DFT results

Task: estimate the PBEsol result for MgTiN2 in R-3m (remark: without LO-TO splitting).
Answer: top optical phonon 680 cm⁻¹

Q: What does r2SCAN+rVV10 give for lithium yttrium tetrafluoride in I41/a, tetragonal?
A: The net moment is 0.00 μB per atom.

Task: estimate the the study of adsorption in HSE06+D4 (starting from r2SCAN's structures) result for a (01-12)-oriented surface of α-diiron trioxide.
Answer: adsorption energy of H by HSE06+D4 -0.75 eV

Q: What does r2SCAN give for a (112)-oriented surface of Ga9Pt2Y3 in Immm, orthorhombic?
A: The surface energy is 1.23 J/m².

Task: estimate the HSE06 result for AsCdInS in R3m, rhombohedral.
Answer: complexity factor of the holes in HSE06 1.6, hole mass in HSE06, in the lightest direction 0.18 mₑ, hole mass in HSE06, in the heaviest direction 2.87 mₑ, least vertical distance from the holes' band to the next, near its edge, in HSE06 0.22 eV, assured complexity factor of the holes in HSE06 1.6 and assured density-of-states mass of the holes in HSE06 0.36 mₑ

Q: What does r2SCAN give for a (101)-oriented surface of LaOP in P21/m, monoclinic?
A: The surface energy is 0.74 J/m².

Task: estimate the r2SCAN result for 2H-zinc monoselenide.
Answer: energy of formation -0.85 eV per atom
Experimentally, ZnSe (F-43m) has a formation enthalpy of -38 kcal/mol (298 K).

Task: estimate the r2SCAN result for a (110)-oriented surface of AlNaTe2 in I4/mcm, tetragonal (remark: edges about 1.7 eV deeper on a face of like energy).
Answer: semilocal electron affinity 2.32 eV and semilocal ionisation energy 4.11 eV

Q: What does r2SCAN+rVV10 give for Ga2GeTe in I-42d, tetragonal (remark: no self-trapped carrier was found)?
A: The hole self-trapping energy is 0.00 eV.

Q: What does r2SCAN give for Al6Cr in Cmcm, orthorhombic?
A: The bulk modulus is 92 GPa.

Task: estimate the r2SCAN+rVV10 result for sodium tetrafluoroantimonate(III) in P21/c, monoclinic.
Answer: net moment 0.00 μB per atom

Q: What does r2SCAN+rVV10 give for CNb2Zr in Cmmm, orthorhombic?
A: The net moment is 0.00 μB per atom.

Task: estimate the HSE06 result for Ca2HgTe4Zn in I-42m, tetragonal.
Answer: calculated band gap 1.75 eV

Q: What does the study of a defect (r2SCAN, against HSE06's band edges) give for a substitutional vanadium dopant in diamond cubic elemental silicon?
A: The defect's formation energy in mid-gap, under the growth that favours it is 3.93 eV.

Q: What does r2SCAN give for the (11-1) surface of Mg8Hg8Zn16SeS31 in Cm?
A: The surface energy is 0.47 J/m².

Q: What does r2SCAN give for Cu2La2O5 in Pbam, orthorhombic?
A: The calculated least direct gap is 1.09 eV.

Task: estimate the r2SCAN result for Ba2BiInS5 in Cmc21.
Answer: volume 27.8 Å³ per atom
In the lab, Ba2BiInS5 (Cmc21) shows a volume of 27.36 Å³/atom (293 K, diffraction).

Q: What does r2SCAN+rVV10 give for CNS2Sc4 in P2/m, monoclinic (face: (1 1 1))?
A: The surface energy of the lowest termination of (111) is 1.13 J/m² and the work function of the lowest termination of (111) is 2.96 eV.

Q: What does r2SCAN+rVV10 give for Ag2S3 in Fdd2, orthorhombic?
A: The energy of formation is 0.02 eV per atom.

Q: What does HSE06 give for Cs2Pb2Te3 in C2/c, monoclinic?
A: The calculated least direct gap is 1.29 eV.

Task: estimate the PBEsol result for Ga3HoRu in Pm-3m, cubic.
Answer: shear modulus 67 GPa and Young's modulus 170 GPa

Task: estimate the r2SCAN+rVV10 result for zinc metagermanate ilmenite.
Answer: density 6.32 g/cm³, energy above competing phases 13 meV/atom and cohesive energy 4.68 eV/atom

Q: What does r2SCAN give for rocksalt gallium monotelluride in Fm-3m, cubic?
A: The calculated band gap is 0.00 eV.
In experiments on GaTe (layered, C2/m), the band gap is 1.8 eV (0 K).

Task: estimate the Boltzmann transport at a constant relaxation time (r2SCAN's bands fitted to HSE06's, without spin-orbit coupling) result for chalcopyrite cadmium silicon diarsenide in I-42d, tetragonal (temperature: 300, bands: hse06, doping: 18).
Answer: Seebeck coefficient with 10¹⁸ electrons per cm³ at 300 K from the bands alone -188 μV/K, conductivity mass with 10¹⁸ electrons per cm³ at 300 K 0.09 mₑ, complexity factor with 10¹⁸ electrons per cm³ at 300 K 0.90, peak power factor with electrons at 300 K for 10 fs 1.1 μW/(cm K²), peak power factor with electrons at 300 K for 10 fs along the best axis 1.2 μW/(cm K²) and ratio of the best axis's peak power factor with electrons at 300 K to the worst axis's at that doping 1.1

Task: estimate the r2SCAN, against HSE06's band edges result for Na on Ca's site in Ca3Si2O7 in P21/c.
Answer: defect's deepest level, from the nearer band edge 1.57 eV, defect's acceptor level, above the valence-band top 1.57 eV, defect's classical barrier to capture 1.74 eV and peak energy of the acceptor's emission 3.16 eV

Q: What does r2SCAN give for a (11-23)-oriented surface of Li4Se8Sn3 in R-3m, rhombohedral (remark: perhaps lowered by a distortion)?
A: The surface energy is 0.36 J/m².

Task: estimate the HSE06 result for O'3-sodium nickel dioxide in C2/m, monoclinic.
Answer: volume 9.8 Å³ per atom
Measurements on NaNiO2 (C2/m) find a volume of 9.98 Å³/atom (diffraction).

Task: estimate the r2SCAN+rVV10 result for Tl3TaS4 in I-43m.
Answer: bulk modulus 28 GPa

Task: estimate the the study of a defect (r2SCAN, against HSE06's band edges) result for Li on Mg's site in MgCdGe2P4 in I-4.
Answer: defect's formation energy in mid-gap, under the growth that favours it 0.52 eV and defect's formation energy in mid-gap on its cheapest site, under the growth that favours it 0.52 eV

Q: What does r2SCAN+U give for Rb2MnF6 in P63mc (remark: the magnetic order is undecided)?
A: The net moment is 0.33 μB per atom.

Task: estimate the r2SCAN result for HfTc2W in Fm-3m, cubic.
Answer: shear modulus 128 GPa and Young's modulus 331 GPa

Task: estimate the r2SCAN result for CsYZnTe3 in Cmcm.
Answer: density 5.02 g/cm³, energy above competing phases -21 meV/atom and cohesive energy 3.50 eV/atom
In experiments on it, the density is 5.229 g/cm³ (orthorhombic, 153 K, calculated from X-ray cell).